ScF3 (Pm-3m): theory against experiment

Formation energy. Calculations give -4.272 eV/atom with a learned potential, on a structure that the potential relaxed and DFT didn't, by a learned potential, on a structure that it relaxed and DFT didn't. In the lab it is -1629.2 kJ/mol, or -4.2214 eV/atom (formation enthalpy, 298 K) and -1611.7 kJ/mol, or -4.176 eV/atom (formation enthalpy, 298.15 K).

Volume. Calculations give 16.21 Å³/atom with a learned potential, on a structure that the potential relaxed and DFT didn't, by a learned potential, on a structure that it relaxed and DFT didn't. Experiment gives 16.15 Å³/atom (300 K, diffraction).